We ran SCAN on V2AgLaO6 (P4/mmm, tetragonal) (at a pressure of 8 GPa) and found that its net magnetic moment μ is 0.2 Bohr magnetons per atom.

When unstrained Ni3Sn4 (C2/m) is measured, the volume is 17.86 Å³/atom (diffraction). When Ni3Sn4 (C2/m) (+0.8% biaxial strain in the (010) plane) is calculated with DFT-PBEsol, the volume per atom is 18 Å³ per atom.

Experiment gives Ga3AlN4 (alloy, P63mc) a band gap of 3.95 eV (film, 106 nm, 300 K, spectroscopic ellipsometry). We ran DFT-PBEsol on Ga3AlN4 (P-43m) (+0.5% uniaxial strain along [111]) and found that its calculated direct band gap is 2.278 eV.

We ran DFT-HSE06 on Sr2PbSnO6 (Fm-3m) (on the lattice of Sr2TiSnO6) and found that its calculated band-gap energy is 2.6 eV.

When C2GeSi5 (Cm) is calculated with PET-MAD-S 1.6 (machine-learned potential), the E_form is 0.4 eV atom⁻¹.

We ran DFT-PBE on Sc2MgSi2O8 (P-3c1, trigonal) and found that its crystal density is 2.861 g/cc, its mean distance to the closest neighbouring atom is 1.726 Å, its lattice parameter along the a axis is 5.233 Å, its c-axis lattice parameter is 14.61 Å and its average distance from the Mg site to its 6 nearest neighbors is 2.174 Å.

We ran r2SCAN+rVV10 on AlB3N4 (C2/m, monoclinic) (biaxially strained by -0.5% in the (001) plane) and found that its mean biaxial stress (tension positive) is -3.425 GPa.

We ran DFT-PBE on Fe11Tm3B4 (P6/mmm, hexagonal) and found that its lattice parameter along the a axis is 5.008 Å and its c-axis lattice parameter is 10.06 Å.

When W4S5Se3 (Pm, monoclinic) (biaxially strained by -0.5% in the (001) plane) is calculated with PBE+D3(BJ), the m_h* (harmonic average over directions) is 0.731 m_0, the E_strain is 0.857 meV atom⁻¹ and the mean biaxial stress (tension positive) is -1.404 GPa.

We ran MACE-MPA-0 (machine-learned potential) on VW (Pm-3m) and found that its volume per atom is 15 Å³ per atom.

We ran DFT-PBEsol on RbH2PO3Te (Cm) and found that its average distance from the Rb site to its 4 nearest neighbors is 3.057 Å.

When AlIn3O6 (R3, rhombohedral) is calculated with PBE+D3(BJ) (remark: doubtful: it includes the strain energy of another functional's geometry), the E_form is -1.9 eV atom⁻¹.